DFT results

| formula | symmetry | system | method | remark | electron affinity [eV] | experiment |
|---|---|---|---|---|---|---|
| GaAl$_2$Te$_3$ | C2/m | free-standing 2D crystal, 2 layers | r²SCAN+D3(BJ) | - | 3.3 | - |
| IrSb$_2$ | P2$_1$/c | (010) face, 13.1 Å film | SCAN+rVV10 | - | 4.8 | - |
| Li$_2$SrGeS$_4$ | I$\bar{4}$2m | (100) face, 16.3 Å film | SOGGA | - | 4.2 | - |
| double perovskite Ba$_2$CaTeO$_6$ | - | (110) face, 11.8 Å film | r²SCAN+SOC | - | 2.5 | - |
| Rb$_2$PdH$_4$ | I4/mmm | (100) face, 15.0 Å film | GGA-PBEsol | - | 2.2 | - |
| K$_2$BC$_3$N$_3$ | Fdd2 | (010) face, 6.6 Å film | r²SCAN+rVV10 | - | 1.2 | - |
| bismuth selenoiodide (BiSeI) | Pnma | (010) face, 6.3 Å film | r²SCAN | - | 4.1 | BiSeI (Pnma): electron affinity = 4.1 eV (film, UPS ionisation energy minus the measured optical gap) |
| ZrTi$_2$Sn$_2$S$_{10}$ | C2/m | free-standing 2D crystal, 2 layers | r²SCAN+rVV10 | - | 5.9 | - |
| Ga$_4$P$_3$Sb | I$\bar{4}$2m | (100) face, 14.0 Å film | GGA-PBEsol | - | 4.5 | - |
| BeHgS2 | Pna21 | (100) surface, 6.4 Å film | r²SCAN | - | 4.0 | - |
| Li$_2$TeI$_6$ | R$\bar{3}$ | free-standing 2D crystal, 2 layers | MGGAC | - | 4.2 | - |
| SnO2 | - | sheet | GGA-PBEsol | - | 5.6 | - |
| RbNaMgO$_2$ | - | (001) slab, about 9 Å thick (on the ordered crystal's own axes), with K for the outermost Rb | HSEsol+SOC | - | 1.4 | - |
| InAlPAs | Cm | (010) face, 6.1 Å film | HSE | - | 4.6 | - |
| In$_2$GaP$_2$Sb | Cm | (010) face, 4.2 Å film | optB88-vdW | - | 3.8 | - |
| NaYTl2Cl6 | R-3 | (11-20) surface, 15.0 Å film | HISS | - | 2.9 | - |
| WMoS2Se2 | P2/m | sheet, 2 layers | optB86b-vdW | - | 3.8 | - |
| Cd$_3$HgS$_3$Se | Cm | (010) face, 8.4 Å film | HSEsol | - | 4.2 | - |
| CdHg2Zn2Se5 | Imm2 | (100) surface, 8.3 Å film | r²SCAN | - | 4.4 | - |
| In2Al3P5 | R3m | (11-20) surface, 6.0 Å film | revTPSS | - | 4.9 | - |
| strontium peroxide (SrO$_2$) | C2/c | (010) face, 7.6 Å film | mBEEF | - | 1.4 | - |
| BaSiF6 | R-3m | (11-20) surface, 14.4 Å film | rMS-RPBEl | - | 1.0 | - |
| alpha-boron | R$\bar{3}$m | (10$\bar{1}$1) face, 4.0 Å film | WC | - | 5.2 | - |
| Ag2SnTe3 | Cmc21 | (100) surface, 13.5 Å film | r²SCAN | - | 4.3 | - |
| InGa$_4$AsSb$_4$ | R3m | (11$\bar{2}$0) face, 8.6 Å film | GGA-PBEsol | - | 4.0 | - |
| InAs | P42/mnm | (001) surface, 8.6 Å film | HSEsol | - | 4.2 | InAs (F-43m): electron affinity = 4.9 eV |
| MnPdO4 | - | N substituting for O (next to 2 Mn and 1 Pd) in a sheet, 1 in 24 | r²SCAN+rVV10 | not the ground state; doubtful | 6.8 | - |
| Rb$_2$SrSnTe$_4$ | I$\bar{4}$2m | (001) face, 11.9 Å film | r²SCAN | - | 4.0 | - |
| Cs$_2$NbSeCl$_5$ | I4mm | (100) face, 3.6 Å film | r²SCAN | - | 4.2 | - |
| BaZnP | C2/m | (110) face, 11.7 Å film | GGA-PBEsol | - | 2.5 | - |
| Ba$_2$SiO$_2$S$_2$ | P2$_1$/m | (010) face, 6.1 Å film | MS-PBEl | - | 1.0 | - |
| In$_2$Ga$_3$Sb$_5$ | I$\bar{4}$m2 | (100) face, 8.9 Å film | GGA-PBEsol | - | 4.0 | - |